Simulation summary

formula; space group; system; lab value; theory; remark; result
RbCuTiN2; #115; uniaxially strained by +1.5% along [100]; -; DFT (PBEsol); -; effective mass of electrons 0.42 mₑ
MnRh; Pm-3m; -; volume = 14.20 Å³/atom (diffraction); DFT (PBEsol); -; mean atomic volume 13 Å3/atom
T′-phase Nd2CuO4; -; [100], [001] shear strain component = +1.8%; unstrained Nd2CuO4 (I4/mmm): ordered moment = 1.3 μB (for Nd, 0.4 K, neutron diffraction); DFT (PBE); -; "D(E) averaged from about 0.2 eV below to about 0.2 eV above EF 1.413 states/eV per atom; spin polarisation of the electronic states near the Fermi level 94.18 %; maximum site-projected spin moment 2.740 Bohr magnetons; elastic strain energy 0.386 meV per atom; shear stress σs 0.533 GPa"
MgCdZrGeO6; #146; -; -; SevenNet-0 (machine-learned potential); -; ΔEf -2.2 eV/atom
W2Se3Te; -; two-dimensional (2D) nanosheet, both in-plane lattice constants changed by +3.2%; -; Stillinger-Weber (force field); -; "elastic strain energy 27.30 meV per atom; average in-plane stress σ2D (+ tensile, − compressive) 3.954 N/m"
YInAlN3; #164; P-3m1-type order, 0% pairs of dissimilar atoms; -; PET-OMAD-S (machine-learned potential); -; ΔEf -0.9 eV/atom
GaH2F; #123; -; -; DFT (PBEsol); -; ΔEf -0.7 eV/atom
GaAlBN3; #156; under 6 GPa; -; r2SCAN meta-GGA; -; effective mass of electrons 0.40 mₑ
PtCoSi; #216; -; -; r2SCAN meta-GGA; -; ΔEf -0.5 eV/atom
SrHg2As2; P-3m1; -; -; DFT-LDA; -; ΔEf -0.5 eV/atom
2H-AgGaO2; -; (0001) in-plane biaxial strain of -2.4%; -; PET-MAD-S 1.6+D3(BJ) (machine-learned potential); -; "elastic strain energy 14.53 meV per atom; direction-averaged in-plane stress σip (positive for tension) -8.632 GPa"
Ba2SrWO6; #148; -; -; HSE06 hybrid DFT; -; theoretical VBM–CBM gap 4.5 eV
KSc2TaO6; #99; -; -; r2SCAN meta-GGA; doubtful; directionally averaged hole effective mass (harmonic mean) 2.098 mₑ
Co3Pd2Ni2; #160; -; -; r2SCAN meta-GGA; doubtful: it includes the strain energy of another functional's geometry; ΔEf 0.1 eV/atom
Mg3Cu3P4; #215; -; -; PET-OMAD-S (machine-learned potential); -; mean atomic volume 17 Å3/atom
InSb; Pmmn; -2.25% uniaxial strain along [100]; -; LAK; -; D(E) averaged from about 0.2 eV below to about 0.2 eV above EF 0.362 states/eV per atom
TiSiO4; #3; uniaxially strained by +2.25% along [010]; -; rigid-ion Morse (force field); -; "elastic strain energy 0.996 meV per atom; uniaxial normal stress (compression negative) 0.924 GPa"
HfPtS2Te2; -; two-dimensional (2D) nanosheet; -; DFT (PBE); doubtful; work function Φ 4.5 eV
Mn3TeO6; #148; (11-20) in-plane biaxial strain of -2.25%; -; HSE06 hybrid DFT; not the ground state; maximum site-projected spin moment 4.582 Bohr magnetons
KNaH2S2; Pm; -1.5% biaxial strain in the (001) plane, other dimensions held; -; PET-OMat-S (machine-learned potential); -; "elastic strain energy 0.567 meV per atom; direction-averaged in-plane stress σip (positive for tension) -0.316 GPa"
zinc-blende SiGe; #216; -; -; DFT (PBE); -; ΔEf 0.0 eV/atom
Ge2ZrHfO6; #25; -; -; HSE06@PBE; -; theoretical min. direct gap 3.128 eV
TiCr3S6; #146; -; -; DFT (PBEsol); -; mean atomic volume 16 Å3/atom
Zr2CN; #166; uniaxially strained by -0.75% along [11-20]; -; PET-OMAD-S (machine-learned potential); -; mean atomic volume 12 Å3/atom